Ag3Co(NH3)2(CN)6 (C2/c): calculated and measured properties

### Volume
| source | value | notes |
|---|---|---|
| r²SCAN+rVV10 | 13.84 Å³/atom | calculated |
| lab | 14.94 Å³/atom | diffraction |